First-principles data

WC predicts that ordered Ti<sub>0.5</sub>Zr<sub>0.5</sub>N (P-6m2) has a density of states within about 0.2 eV of the Fermi energy of 0.272 states/eV per atom and a mean Fermi velocity ⟨v<sub>F</sub>⟩ of 4.281 10⁵ m/s.

When unstrained Co (P63/mmc) is measured, the ordered moment is 1.71 μB (powder, for Co). DFT-r2SCAN predicts that hcp cobalt (biaxial ε<sub>∥</sub> = -3%, (0001) plane) has a density of states within about 0.2 eV of the Fermi energy of 0.789 states/eV per atom, a mean Fermi velocity ⟨v<sub>F</sub>⟩ of 3.727 10⁵ m/s, a spin polarization near E<sub>F</sub> of -71.68 % and a largest local spin magnetic moment μ<sub>spin</sub> of 1.929 Bohr magnetons.

RPBE predicts that PdAu<sub>2</sub>Sn (F-43m) has a density of states within about 0.2 eV of the Fermi energy of 0.354 states/eV per atom and a mean Fermi velocity ⟨v<sub>F</sub>⟩ of 8.902 10⁵ m/s.

vdW-DF-cx predicts that a nanosheet of HfMoSe4 has a density of states within about 0.2 eV of the Fermi energy of 0.556 states/eV per atom.

PBE+D3 predicts that Ag<sub>2</sub>H (P-3m1) has a density of states within about 0.2 eV of the Fermi energy of 0.136 states/eV per atom.

RPBE gives PtPdSi<sub>2</sub> (Pmn2<sub>1</sub>) a density of states within about 0.2 eV of the Fermi energy of 0.230 states/eV per atom.

WC predicts that Ba<sub>2</sub>TiTaO<sub>6</sub> (P4/mmm) (at p = 12 GPa) has a density of states within about 0.2 eV of the Fermi energy of 0.187 states/eV per atom.

GFN1-xTB (tight binding) gives Si<sub>3</sub>C (P3m1) a density of states within about 0.2 eV of the Fermi energy of 0.047 states/eV per atom.

DFT (LDA) gives HfSc2Fe (P4/mmm) a density of states within about 0.2 eV of the Fermi energy of 1.025 states/eV per atom and a mean Fermi velocity ⟨v<sub>F</sub>⟩ of 2.638 10⁵ m/s.

DFT-r2SCAN predicts that a sheet of Ti2SSe3 has a density of states within about 0.2 eV of the Fermi energy of 0.201 states/eV per atom.

AM05 gives ZrMn<sub>2</sub> (Fd-3m) (at the lattice parameters of ZrV<sub>2</sub>) a density of states within about 0.2 eV of the Fermi energy of 1.208 states/eV per atom, a spin polarization near E<sub>F</sub> of 54.04 % and a largest local spin magnetic moment μ<sub>spin</sub> of 1.387 Bohr magnetons.

DFT-PBEsol predicts that SnGeCS (R3m) (at p = 8 GPa) has a density of states within about 0.2 eV of the Fermi energy of 0.198 states/eV per atom.

DFT-PBE gives CeCu2Ge2 (No. 139) (+2.25% (001) biaxial strain) (remark: doubtful) a density of states within about 0.2 eV of the Fermi energy of 1.332 states/eV per atom and a spin polarization near E<sub>F</sub> of 70.07 %.

optB88-vdW gives AlNbZr<sub>2</sub>H<sub>6</sub> (Amm2) (at p = 1.5 GPa) a density of states within about 0.2 eV of the Fermi energy of 0.299 states/eV per atom.

optB86b-vdW predicts that Co4GeTi (P-6m2) has a density of states within about 0.2 eV of the Fermi energy of 1.070 states/eV per atom and a largest local spin magnetic moment μ<sub>spin</sub> of 0.000 Bohr magnetons.

revPBE predicts that V<sub>2</sub>Se<sub>5</sub> (I4/mmm) (at p = 6 GPa) (remark: doubtful: the k-mesh, or the interpolation on it, may be too coarse) has a density of states within about 0.2 eV of the Fermi energy of 0.742 states/eV per atom.